formula; space group; system; method; remark; calculated electronic band gap [eV]; measured
C2HCl5; Pnma; -; rev-vdW-DF2; -; 4.67; -
S; P2_1/c; -; rev-vdW-DF2; -; 2.03; S (Fddd): band gap 2.5 eV
NbMoS2Se2; R3m; at 3 GPa; rev-vdW-DF2; -; 0.00; -
Nb3Ru4Cu; I4/mmm; -; HSE; -; 0.00; -
NaCl-type SrO; -; +1% biaxial strain in the (110) plane; DD-r²SCANH; -; 5.85; unstrained SrO (Fm-3m): band gap 5.7 eV
In3PAs2; I-4m2; -; MN15; -; 1.60; In3PAs2 (alloy, F-43m): band gap 0.7 eV (0 K, transmission edge and photoluminescence)
PtS; P4_2/m; +2% biaxial strain in the (100) plane, other dimensions held; OFR2; doubtful: the gap is so narrow that the bands may be crossed or inverted; 0.13; unstrained PtS (P42/mmc): optical gap 1.4 eV (at an unstated temperature, by diffuse reflectance)
Hf2Zr2C2SeS; P-6m2; P-6m2 order with 32% unlike pairs; HSE; -; 0.00; -
HfGeN2O; Cc; -1% biaxial strain in the (001) plane; ωB97X; -; 9.27; -
SnO; Pnma; -; HSE; -; 2.19; SnO (P4/nmm): band gap 0.7 eV (indirect, approximate)
CaNi2As2; P4/nmm; -; SCAN; -; 0.00; CaNi2As2 (I4/mmm): band gap 0 eV (a metal, no gap)
Mn2Rh3As; P-3m1; on the lattice of Mn2Rh3Sb; r²SCAN; -; 0.00; -
SbNO; I2_12_12_1; -4.5% uniaxial strain along [001], other dimensions held; HSE; -; 2.60; -
CuCo2Al3; I4/mmm; +4.5% shear strain between [100] and [001]; HISS; -; 0.00; -
GaAlBSb3; Cc; P1 order with 71% unlike pairs; PBE0; -; 1.72; -
IrPt4; Immm; -; GGA-PBEsol; -; 0.00; -